First-principles data

crystal & space group & case & functional & remark & result & measured \\
\hline
4H-niobium diselenide & P-6m2 & - & r²SCAN+rVV10 & - & bulk modulus B$_{0}$ 45 GPa & NbSe2 (P63/mmc): bulk modulus = 41 GPa \\
ζ′-Ag$_{2}$Ga & - & - & DFT-r2SCAN & - & enthalpy of formation -0.01 eV atom⁻¹ & - \\
orthorhombic Ca$_{23}$CuSn$_{4}$O$_{32}$ & Amm2 & - & r²SCANh & - & enthalpy of formation -2.88 eV atom⁻¹ & - \\
rhombohedral K$_{2}$Pb(SeO$_{4}$)$_{2}$ & R-3m & - & DFT-HSE06 & - & computed band gap 5.34 eV & - \\
rhombohedral InGaAsP & R3m & - & DFT-r2SCAN & - & mass density 4.97 g/cm³; energy above the convex hull of competing phases 43 meV atom⁻¹; atomization energy per atom 3.28 eV atom⁻¹ & - \\
orthorhombic zirconium(IV) nitride & Pnma & - & r²SCAN+D4 & - & magnetic moment per atom 0.00 μ_B/atom & - \\
monoclinic V$_{3}$W$_{6}$Mo$_{2}$ & C2/m & - & DFT-r2SCAN & - & enthalpy of formation -0.09 eV atom⁻¹ & - \\
cubic K$_{2}$MgZnF$_{6}$ & Fm-3m & - & r²SCAN+rVV10 & - & mass density 3.68 g/cm³; energy above the convex hull of competing phases 1 meV atom⁻¹; atomization energy per atom 4.30 eV atom⁻¹ & - \\
rhombohedral CdSn$_{2}$As$_{2}$ (01-15) surface & R-3m & - & DFT-r2SCAN & - & specific surface energy 0.41 J m⁻² & - \\
tetragonal NdMn$_{2}$Ge$_{2}$ & I4/mmm & - & DFT-r2SCAN & 4f moments left out & maximum local magnetic moment 3.64 μB; μ$_{0M}$ 0.00 T; absolute value of the spin polarization at E$_{F}$ 0.00 %; ferromagnetic stabilization energy relative to the lowest competing magnetic order -76 meV per magnetic atom & ordered moment = 2.7 μB (for Mn, 2 K, neutron diffraction), saturation moment per atom = 1.2 μB (ThCr2Si2 type, powder, 4.2 K, at 20 kOe, Faraday method) \\
orthorhombic ordered In$_{0.5}$Al$_{0.5}$N (100) surface & Pna2$_{1}$ & - & band alignment in G0W0 (on r²SCAN's bands) & - & ionisation energy of the most stable surface (G₀W₀) 6.89 eV; electron affinity from one-shot GW 3.78 eV & - \\
trigonal V$_{2}$Ru$_{3}$Be & P-3m1 & - & DFT-r2SCAN & - & average volume per atom 12.5 Å³ per atom & - \\
cubic ScNi$_{4}$Zn & F-43m & face: (1 1 0) & r²SCAN+rVV10 & - & γ_(110) for the most stable termination 1.84 J m⁻²; WF of the (110) termination with the lowest surface energy 3.87 eV & - \\
PrPd2As2 & I4/mmm & (104) surface & DFT-r2SCAN & - & specific surface energy 0.77 J m⁻² & - \\
CaMg8Be7Te16 & I-4 & - & HSEsol & - & average volume per atom 28.1 Å³ per atom & - \\
tetragonal ZrTaN & P4/nmm & - & DFT-r2SCAN & - & modulus of rigidity (G) 104 GPa; Young's modulus 271 GPa & - \\